compound	symmetry	case	theory	result	expt.
CdTeMoO6	P-421m	-1% biaxial strain in the (001) plane	PBE+D3(BJ)	a 5.245 Å; c lattice constant 9.154 Å; ρ 5.696 g/cm3; average distance from each atom to its closest neighbor 1.874 Å; minimum first-shell coordination distance d_min of Mo 1.725 Å; longest Mo–neighbour distance in the first coordination sphere 1.861 Å	unstrained CdTeMoO6 (tetragonal, P-421m): density = 5.682 g/cm³ (X-ray density); unstrained CdTeMoO6 (P-421m): a = 5.284, c = 9.059 Å (powder X-ray diffraction)
SnPtS₄	#12	(001)-plane biaxial strain: +3%	PBE+D3(BJ)	a 12.86 Å; lattice parameter b 3.723 Å; c lattice constant 6.216 Å; ρ 5.707 g/cm3; average distance from each atom to its closest neighbor 2.433 Å; minimum first-shell coordination distance d_min of S 2.395 Å	-
Zn₂SiGeP₄	#7	(010)-plane biaxial strain: +3.6%	r2SCAN	a 6.474 Å; lattice parameter b 6.405 Å; c lattice constant 10.21 Å; ρ 3.606 g/cm3; average distance from each atom to its closest neighbor 2.310 Å; minimum first-shell coordination distance d_min of Ge 2.338 Å	-
Al₃As₂Sb	#44	ε_[100] = +2.4%, uniaxial	PBEsol	a 4.233 Å; lattice parameter b 12.39 Å; c lattice constant 5.763 Å; ρ 3.875 g/cm3; average distance from each atom to its closest neighbor 2.495 Å; minimum first-shell coordination distance d_min of Sb 2.642 Å	-
NiMn₃O₇	#148	-	PBE+U	a 7.654 Å; c lattice constant 14.73 Å	-
cerium monosilicide	#62	ε_[010] = -3%, uniaxial	PBE	a 8.300 Å; lattice parameter b 3.772 Å; c lattice constant 5.858 Å; ρ 6.092 g/cm3; average distance from each atom to its closest neighbor 2.730 Å; minimum first-shell coordination distance d_min of Ce 3.019 Å	CeSi (Pnma): a = 8.301, b = 3.966, c = 5.965 Å (295 K, neutron powder diffraction, on the paper's own axes); unstrained CeSi (Pnma): density = 5.67 g/cm³ (X-ray density)
Ba₃Au₂	#148	at 2 GPa	PBEsol	a 9.693 Å; c lattice constant 18.45 Å; ρ 8.024 g/cm3; average distance from each atom to its closest neighbor 3.238 Å; minimum first-shell coordination distance d_min of Ba 3.203 Å; longest Ba–neighbour distance in the first coordination sphere 3.904 Å	-
cubic Laves phase MgZn₂	-	-	PBE	a 7.375 Å; ρ 5.135 g/cm3; average distance from each atom to its closest neighbor 2.757 Å	MgZn2 (η', distorted Ni2In (B8_2) type, P21/m): density = 4.34 g/cm³ (density from lattice constants, precipitate in Al-Zn-Mg alloy, electron diffraction)